r²SCAN run on LiFeAl2O6 in C2/m (remark: not the ground state) finished: largest local spin magnetic moment μ_spin = 2.568 Bohr magnetons
GGA-PBEsol run on LiMoS2 in P-1, point defect Cl_S (site 3 of 4), 1 in 24 finished: ΔE_sub = 1.04 eV
HSE run on scheelite-type ScVO4 finished: formation enthalpy = -2.97 eV/atom
PBEsol+DMFT run on RhCo2Ni in I4/mmm, (100) face, 5.4 Å film finished: maximum dynamically screened moment of a d shell in the paramagnetic state = 1.584 Bohr magnetons, largest instantaneous d-electron local moment = 1.891 Bohr magnetons, quasiparticle mass enhancement = 4.019
HSE run on Mg5Pt3 in P-1, neutral Mg vacancy (site 2 of 3), 32-atom cell finished: density of states within about 0.4 eV of the Fermi energy = 0.289 states/eV per atom
HSE03 run on Ag3ZnAl6 in P-3m1, (10-10) face, 10.2 Å film finished: density of states within about 0.2 eV of the Fermi energy = 0.335 states/eV per atom
MACE-MPA-0 (machine-learned potential) run on Zr6N2O in Pnnm, (001) face, 9.7 Å film finished: surface energy = 1.99 J/m^2
WC run on RuB2 in Pmmn, (100) face, 7.1 Å film finished: work function φ = 4.98 eV
GGA-PBEsol run on LaPd4Sn6 in I-42m, (001) face, 15.0 Å film finished: surface energy = 0.65 J/m^2
HSE run on FeNi2, (001)-cut slab, about 9 Å thick, with Pt for the outermost Fe finished: calculated E_gap = 0.00 eV
rMS-RPBEl run on SrBi2TiO6 in R3, point defect N_O (2-fold site), 16.7% N finished: calculated largest spacing between adjacent energy levels near the Fermi level = 1.988 eV, calculated energy gap between occupied and unoccupied states = 0.000 eV
DFT-LDA run on Ba8Cu5AuZn2 in Fmm2 (remark: doubtful: it includes the strain energy of another functional's geometry) finished: energy relative to the composition-weighted average of Ba4Au3Zn and Ba4Cu3Zn in their Pmm2 forms = 0.225 meV/atom
r²SCAN+rVV10 run on Ga2TeSe in C2/m finished: calculated E_gap = 0.87 eV; vs experiment: GaTe0.5Se0.5 (alloy, monoclinic, C2/m): band gap 1.8 eV (nanostructure, photoluminescence)
GGA-PBEsol run on ordered Hf0.2Ti0.8C in I4/m, point defect V_Ti×, 40-atom cell, from the pure elements finished: formation enthalpy = 9.12 eV
r²SCAN run on Sc2Au2Zn3 in C2/m, (100) surface, 8.8 Å film finished: density of states within about 0.2 eV of the Fermi energy = 0.683 states/eV per atom
PET-MAD-S 1.6 (machine-learned potential) run on CsCuSe in Cmcm finished: formation enthalpy = -0.86 eV/atom
HISS run on Co2Ge in Pnma finished: calculated E_gap = 0.00 eV; vs experiment: Co2Ge (hexagonal, P63/mmc): band gap 0 eV (metallic, no gap)
HISS+SOC run on Ti2TaMoC3 in P-1 finished: density of states within about 0.4 eV of the Fermi energy = 0.319 states/eV per atom
PET-OMAD-S (machine-learned potential) run on NaLi3B4C4 in P-6m2 finished: C44 = 49.80 GPa, highest Γ-point phonon frequency of the simulation cell = 1027 cm^-1, energy relative to the composition-weighted average of NaBC and LiBC in their P-6m2 forms = 35.48 meV/atom, Hill-averaged Poisson ratio = 0.184
HSE06+D3(BJ) run on HfS3 in P2_1/m, point defect Ge_S (site 3 of 3), 1 in 24 finished: calculated energy gap between occupied and unoccupied states = 0.601 eV, net spin magnetization integrated over the cell = 2 Bohr magnetons, largest local spin magnetic moment μ_spin = 0.569 Bohr magnetons
GGA-PBEsol run on BaCuGa3 in I4mm finished: V/N = 20.6 Å^3/atom
HLE17 run on BiSeBr in P3m1, two-dimensional (2D) nanosheet, 4 layers finished: electron effective mass = 0.33 m_e
r²SCAN run on KPbIrH6 in P3m1, point defect Sn_Ir, 12.5% Sn (remark: doubtful) finished: net spin magnetization integrated over the cell = 0.500 Bohr magnetons, largest local spin magnetic moment μ_spin = 0.064 Bohr magnetons
HSE run on NbWMo, (110)-cut slab, about 8 Å thick ({10-10} on the underlying hexagonal axes), with Co for the outermost W finished: work function φ = 3.68 eV